Formula, Symmetry, Functional, Calculated band-gap energy [eV], lab value
FeB, P6̄m2, DFT (r2SCAN), 0.00, "FeB (Pnma): band gap = 0 eV (a metal, no gap)"
TiNbVO₆, P2₁, hybrid DFT (HSE06), 2.25, -
Si₂O₃Se, Ima2, an optimally tuned hybrid with spin-orbit coupling, 7.31, -
AlBN2, P-4m2, hybrid DFT (HSE06), 4.38, -
ordered In₀.₂Al₀.₈N, I4̄, hybrid DFT (HSE06), 4.15, "In0.2Al0.8N (alloy, P63mc): band gap = 4.44 eV (film, in the basal plane, 300 K, spectroscopic ellipsometry)"
KSrBiTeO₆, P1̄, hybrid DFT (HSE06), 2.39, -
Ra₄Ba₂Hf₅TiO₁₈, Amm2, DD-r2SCANH with spin-orbit coupling, 5.44, -
Cs2CuP, Cmcm, hybrid DFT (HSE06), 1.63, -
Zn₃As₂, Cmmm, hybrid DFT (HSE06), 0.00, Zn3As2 (α): band gap = 0.93 eV (298 K)
Pb₂MgMoO₆, Pnma, r2SCAN+U, 1.99, -
NaAgAl₂O₄, P2₁, hybrid DFT (HSE06), 3.24, -
KCaVO₄, P1̄, hybrid DFT (HSE06), 5.56, -